First-principles data

Task: estimate the AM05 result for SrTeO₄ (C2/c, no. 15).
Answer: calculated largest spacing between adjacent energy levels near the Fermi level 1.898 eV and calculated HOMO-LUMO energy gap ΔEHL 1.898 eV

Q: What does MACE-MPA-0 (machine-learned potential) give for Pt₃SnTe₈ (P-3m1, no. 164)?
A: The elastic Debye temperature θD is 186.4 K.

Task: estimate the PET-MAD-S 1.6 (machine-learned potential) result for Zn2CdInGa2 (P4mm).
Answer: formation energy referenced to the P4/nmm phases of ZnInGa and ZnCdGa 3.568 meV atom⁻¹

Task: estimate the MACE-MPA-0 (machine-learned potential) result for a neutral vacancy on the O sublattice (site 4 of 4) in Sn₃CdO₄ (P2₁/m, no. 11) (32-atom cell, from the pure elements) (remark: doubtful: it includes the strain energy of another functional's geometry).
Answer: formation energy 3.74 eV

Q: What does r²SCAN give for a slab cut parallel to the (11-20) plane of In₄NP₃ (about 10 Å thick)?
A: The calculated VBM–CBM gap is 0.91 eV.

Q: What does r²SCAN give for Te-site Se (4-fold site) in Pd₃Te₄ (C2/m, no. 12) (1 in 16)?
A: The substitution energy E_sub is 0.14 eV.

Task: estimate the r²SCAN result for Ni-site Co (6-fold site) in Al₃AgNi₂ (P3m1, no. 156) (1 in 8).
Answer: substitution energy E_sub 0.54 eV

Q: What does r²SCAN give for the In₂Nb₅(001) surface (C2/m, no. 12) (14.7 Å film)?
A: The work function φ is 3.81 eV.

Q: What does PET-OMat-S (machine-learned potential) give for Ru substituting for Co in FeCoNiAl (F-43m) (1 in 8)?
A: The substitution energy E_sub is 0.05 eV.

Q: What does r2SCAN+rVV10 give for W substituting for Ti in ilmenite NiTiO3 (R-3) (1 in 8) (remark: not the ground state; doubtful)?
A: The net spin magnetization integrated over the cell is 14 μB and the highest spin magnetic moment among all atomic sites is 1.647 μB.

Q: What does r²SCAN give for OsW₂Te₄ (P-1, no. 2)?
A: The orientationally averaged effective hole mass (harmonic average) is 0.942 m₀.

Task: estimate the HSEsol+SOC result for the CrMoW(11-20) surface (P3m1, no. 156) (6.5 Å film) (remark: doubtful: it includes the strain energy of another functional's geometry).
Answer: E_surf 3.85 J/m2

Task: estimate the r2SCAN+rVV10 result for the AlCo₃Zr₂(10-10) surface (P6₃/mmc, no. 194) (4.4 Å film).
Answer: E_surf 2.45 J/m2

Q: What does r2SCAN+rVV10 give for Pb-site Nb (6-fold site) in minium (Pb₃O₄) (1 in 12) (remark: doubtful)?
A: The net spin magnetization integrated over the cell is 0.500 μB and the highest spin magnetic moment among all atomic sites is 0.090 μB.

Q: What does HSE06 give for a neutral vacancy on the Zr sublattice in InZr₄Ge (P4/mcc, no. 124) (24-atom cell, from the pure elements) (remark: doubtful: it includes the strain energy of another functional's geometry)?
A: The formation energy is 3.45 eV.

Q: What does LDA give for the Bi₂RhMg₆(10-10) surface (P-62m, no. 189) (21.1 Å film)?
A: The near-Fermi-level density of states (DOS, window half-width ≈ 0.2 eV) is 0.283 states/eV per atom.

Task: estimate the PBEsol result for a slab cut parallel to the (101) plane of Sc₂Sb (about 7 Å thick, with Cu for the outermost Sc).
Answer: average nearest-neighbour interatomic distance 2.599 angstrom, thickness excluding van der Waals radii 4.006 angstrom and nearest-neighbour separation between a substitutional atom and the host film 2.572 angstrom

Task: estimate the r²SCAN result for Te substituting for S (next to 2 Ag and 2 Ge) in Ag2GeS3 (Cm) (1 in 18).
Answer: calculated largest spacing between adjacent energy levels near the Fermi level 0.915 eV and calculated HOMO-LUMO energy gap ΔEHL 0.915 eV
As measured, undoped Ag2GeS3 (Cmc21) has a band gap of 2.04 eV (powder, UV-vis diffuse reflectance).

Q: What does PBEsol give for Al-site Sn in AlPtNb₆ (Pm-3, no. 200) (1 in 4)?
A: The near-Fermi-level density of states (DOS, window half-width ≈ 0.4 eV) is 1.142 states/eV per atom.

Task: estimate the PBEsol+D3(BJ) result for the (010) surface of Bi5Sb7 (Cm) (6.6 Å film) (remark: doubtful: it includes the strain energy of another functional's geometry).
Answer: E_surf 0.76 J/m2

Task: estimate the PBEsol result for the rutile SnO₂(101) surface (P4₂/mnm, no. 136) (10.7 Å film).
Answer: E_surf 1.57 J/m2

Q: What does SevenNet-0 (machine-learned potential) give for Ti-site Gd in gamma AlTi (1 in 16)?
A: The substitution energy E_sub is 0.80 eV.

Task: estimate the HISS result for the (11-20) surface of GaAl3As3Sb (P3m1) (4.1 Å film).
Answer: calculated minimum direct band gap 2.817 eV

Q: What does vdW-DF3-opt2 give for S-site Te (next to 2 Hf) in HfSr₂S₄ (Pbam, no. 55) (1 in 16)?
A: The substitution energy E_sub is 1.40 eV.